Computed values

| compound | symmetry | system | theory | remark | result | experiment |
|---|---|---|---|---|---|---|
| tetragonal Ag3Ga4 | I4/mmm | - | PET-OMAD-S (machine-learned potential) | - | bulk modulus 74 GPa | - |
| rhombohedral PbZn4SeTe4 | R3m | - | MACE-MPA-0 (machine-learned potential) | - | energy of formation -0.45 eV/atom | - |
| ScTeCl | - | 2D sheet | r2SCAN | - | electron affinity 4.90 eV | - |
| trigonal ordered In0.5Ga0.5P | P3m1 | uniaxial [1-100] strain of -1% | HSE06@PBE | - | theoretical band gap 1.27 eV | unstrained In0.5Ga0.5P (alloy, F-43m): band gap = 1.85 eV (direct) |
| PbSnI6 | - | 2D sheet, biaxial in-plane strain ε = +2.4% | LDA | - | ionization energy 6.46 eV | - |
| NbNi3 | Pm-3m | - | PBE | - | density of states within about 0.2 eV of the Fermi level 1.649 states/eV per atom; mean Fermi velocity 1.537 10⁵ m/s; spin polarisation near the Fermi level 36.51 %; shear modulus (Hill average) 32.74 GPa; Young's modulus (Hill average) 93.17 GPa; elastic constant C11 252.7 GPa | - |
| Ga2TeSe | P-3m1 | - | HSE06@PBE | - | theoretical band gap 1.00 eV | GaTe0.5Se0.5 (alloy, monoclinic, C2/m): band gap = 1.8 eV (nanostructure, photoluminescence) |
| trigonal ordered Cd0.5Zn0.5S0.75Se0.25 | P3m1 | +3% (0001) biaxial strain | PBEsol | - | lowest optical phonon at the zone centre (negative if imaginary) 30.96 cm⁻¹ | - |
| rock-salt yttrium monoselenide | - | -1% (001) biaxial strain | r2SCAN+rVV10 | - | volume 23.3 Å³/atom | unstrained YSe (Fm-3m): volume = 23.19 Å³/atom (diffraction) |
| orthorhombic LuGe2 | Cmmm | -2% (100) biaxial strain | PBEsol | - | density of states within about 0.2 eV of the Fermi level 0.329 states/eV per atom; energy relative to the unstrained cell 6.855 meV/atom; mean in-plane stress, positive in tension -3.048 GPa | - |
| antifluorite Mg2Ge | Fm-3m | - | PBEsol | doubtful: the gap is so narrow that the bands may be crossed or inverted | theoretical smallest direct gap 1.027 eV | smallest direct gap = 1.64 eV (antifluorite, E0 transition at k = 0, tentative assignment, electroreflectance) |
| monoclinic PtIr3SiGe3 | Pm | - | r2SCAN | - | density of states within about 0.2 eV of the Fermi level 0.314 states/eV per atom | - |
| hexagonal ordered Zr0.5Ti0.5N | P-6m2 | - | PBE | doubtful | mean Fermi velocity 4.225 10⁵ m/s | - |
| beta-zirconium nitride iodide | - | -1.5% (0001) biaxial strain | HSE06 | - | theoretical band gap 1.38 eV | - |
| InGa2AlAs4 | Pm | - | PBEsol | - | lattice constant a 5.758 Å; lattice constant b 4.080 Å; lattice constant c 8.178 Å; density 5.022 g/cm³; mean distance to the nearest neighbour 2.473 Å; β of the conventional cell 90.04 ° | - |
| Cu2InGaO4 | P-3m1 | +2.4% biaxial strain in the (0001) plane | PBE+D4 | - | volume 12.9 Å³/atom | - |
| tetragonal ordered Sc0.5In0.5N | I4_1/amd | - | PBEsol | - | lattice constant a 4.584 Å; lattice constant c 9.079 Å; density 6.538 g/cm³; mean distance to the nearest neighbour 2.231 Å | - |
| hexagonal InBN2 | P-6m2 | - | LDA | - | volume 14.2 Å³/atom | - |
| HfTi2MoO8 | Cmmm | - | CHGNet 0.3.0 (machine-learned potential) | - | volume 11.6 Å³/atom | - |
| orthorhombic Y3Ru | Pnma | -3% (001) biaxial strain | PET-MAD-S 1.6 (machine-learned potential) | - | volume 26.1 Å³/atom | - |
| cubic ordered Sn0.375Si0.625 | P-43m | - | GFN1-xTB (tight binding) | without LO-TO splitting | top optical phonon 436 cm-1 | - |
| trigonal ordered AlAs0.5Sb0.5 | P3m1 | - | SevenNet-0 (machine-learned potential) | - | bulk modulus 56 GPa | - |
| rhombohedral NbRu | R-3m | - | PBE+SOC | - | density of states within about 0.2 eV of the Fermi level 1.320 states/eV per atom; mean Fermi velocity 3.999 10⁵ m/s; energy relative to the CsCl type structure 216.6 meV/atom | - |
| InCr3O4Cl4 | - | sheet, -0.75% biaxial strain in its plane | PBE | - | net moment 0.75 μB/atom | - |